DFT results

Crystal  Symmetry  Case  Theory  Remark  Result  experimental value
Ge₂NiRu  P4/mmm  +5.4% [110]/[001] shear strain  DFT (PBE)  -  N(E) within ~0.2 eV of EF 0.541 states/eV per atom; average vF 3.970 10⁵ m/s; energy relative to the unstrained structure 3.717 meV/atom; τ_shear 1.767 GPa  -
CdH₄Pb  P4/mmm  -  DFT (PBE)  -  lattice parameter a 3.770 Å; lattice parameter c 5.386 Å; mass density 7.021 g/cc; average nearest-neighbor distance 2.282 Å; d_min(H–first shell) 2.264 Å; distance from hydrogen to the furthest atom in its first coordination sphere 2.878 Å  -
C₄NbTa₂Ti  Cm  biaxially strained by +1.5% in the (010) plane  DFT (PBE)  -  volume 11.2 A^3/atom  -
WZ AsGa  -  -  DFT (LDA)  -  theoretical lowest direct band-gap energy E_dir 0.470 eV  AsGa (zincblende, F-43m): band gap 1.42 eV (297 K, earlier measurement quoted from literature)
CaS₂Sn  Cmmm  -  PET-OMat-S (machine-learned potential)  doubtful: the cell's symmetry or starting geometry may have kept it from a lower structure  volume 24.3 A^3/atom  -
hexagonal close-packed Li  -  -  DFT (PBE)  -  lowest optical-branch frequency at the BZ center (negative for an imaginary mode) 108.4 cm⁻¹  -
ordered Na₀.₅Li₀.₅TaO₃  R3  -  optB88-vdW  doubtful  me* 0.84 m₀  -
Pt₂Se₆Ti  P3̄m1  [11̄00] axis strained by +2.4%, remaining dimensions unchanged  PBE+D3(BJ)  -  average nearest-neighbor distance 2.540 Å; d_min(Ti–first shell) 2.594 Å; distance from titanium to the furthest atom in its first coordination sphere 2.618 Å  -
Hf₂InN₅Sc₂  R3̄m  +1% [112̄0] uniaxial strain  DFT (PBE)  -  volume 13.2 A^3/atom  -
Ga2BP3  P3m1  -  DFT (PBEsol)  -  polycrystalline transverse sound velocity 4.085 km s⁻¹; ΘD (elastic) 522.4 K  -
AsBrHg₂  R3m  -  RPBE  -  volume 37.8 A^3/atom  -
Sc₂SeTe₂  P6̄m2  biaxially strained by +1% in the (0001) plane  PET-OMAD-S (machine-learned potential)  -  volume 30.0 A^3/atom  -